Task: estimate the LDA result for MgZnO2 (#123) (-1.5% uniaxial strain along [100]).
Answer: computed electronic band gap 1.68 eV
When Mg0.5Zn0.5O (alloy) is measured, the band gap is 4.5 eV (film).

Task: estimate the GGA-PBEsol result for CdZnSeTe (#160).
Answer: atomic volume 27.9 Å³/atom

Q: What does r²SCAN give for marcasite iron disulphide (-2% biaxial strain in the (001) plane)?
A: The computed electronic band gap is 1.48 eV.

Task: estimate the LAK result for HfPdSe4 (#10) (remark: doubtful: it includes the strain energy of another functional's geometry).
Answer: formation energy per atom -0.77 eV per atom

Q: What does GGA-PBEsol give for niobium(IV) carbide (#187) (on the lattice of WC)?
A: The nearest-neighbor distance averaged over all atoms is 2.191 Å and the Nb-site bond length averaged over the 6 nearest neighbours is 2.191 Å.

Task: estimate the GGA-PBEsol result for TaNO (#12) (-1.6% uniaxial strain along [001]).
Answer: cell parameter a 13.07 Å, b-axis lattice constant 3.876 Å, c-axis length 6.591 Å, mass density 8.748 g/cc, nearest-neighbor distance averaged over all atoms 1.944 Å and shortest center-to-vertex distance in the N coordination polyhedron 1.924 Å
As measured, TaNO (C2/m) has a = 12.931, b = 3.874, c = 6.698 Å (powder X-ray diffraction, on the paper's own axes).

Q: What does PBEsol+U give for a sheet of MnFeCl4?
A: The electron affinity (EA) is 4.13 eV.

Q: What does GGA-PBE give for NbW2Mo2 (#42) (-1.5% biaxial strain in the (001) plane)?
A: The density of states N(E) averaged over approximately EF ± 0.2 eV is 0.479 states/eV per atom, the energy difference ΔE with respect to the unstrained lattice is 10.17 meV/atom and the average in-plane stress (σxx + σyy)/2 (tensile > 0) is -6.842 GPa.

Task: estimate the GGA-PBEsol result for NbWMoSi6 (#42).
Answer: density of states N(E) averaged over approximately EF ± 0.2 eV 0.284 states/eV per atom

Task: estimate the GGA-PBEsol result for BaPtP (P213) (+1.5% uniaxial strain along [111]).
Answer: cell parameter a 6.537 Å, mass density 8.641 g/cc, nearest-neighbor distance averaged over all atoms 2.612 Å, shortest center-to-vertex distance in the P coordination polyhedron 2.352 Å, maximum distance from P to its first-shell neighbors 2.364 Å and average strain perpendicular to the loading direction -0.448 %
When unstrained BaPtP (SrSi2-type derivative, P213) is measured, a = 6.533 Å.

Task: estimate the r2SCAN+D3(BJ) result for NbReS2Se2 (#187).
Answer: atomic volume 19.9 Å³/atom

Task: estimate the GGA-PBE result for TiSi2O6 (C2) (-1.5% biaxial strain in the (001) plane).
Answer: maximum distance from Ti to its first-shell neighbors 1.814 Å and strain perpendicular to the (001) plane 0.335 %

Task: estimate the PET-MAD-S 1.6 (machine-learned potential) result for GaAlSb2 (#115).
Answer: single-crystal elastic constant C44 35.26 GPa, ν_VRH 0.272, calculated Vickers hardness (empirical relation) 4.063 GPa, longitudinal wave velocity of the polycrystalline aggregate 4.215 km s⁻¹, S-wave velocity of the polycrystalline material 2.360 km s⁻¹ and elastic Debye temperature θD 253.9 K
Experimentally, Al0.5Ga0.5Sb (alloy, F-43m) has a Knoop hardness of 335 kgf/mm² (polycrystal).

Q: What does revPBE give for alpha-quartz SiO2 (P3221)?
A: The computed electronic band gap is 6.19 eV.
As measured, it has a band gap of 8.9 eV (α-quartz).

Task: estimate the GGA-PBEsol result for Rh2NiCu2Al5 (#12) (-1.6% uniaxial strain along [010]).
Answer: maximum distance from Rh to its first-shell neighbors 3.056 Å and average strain perpendicular to the loading direction 0.440 %

Q: What does WC give for zinc blende ZnTe?
A: The reciprocal of the direction-averaged inverse hole effective mass is 0.161 m0.
Experiment gives it a hole mass of 0.6 m_e (zincblende).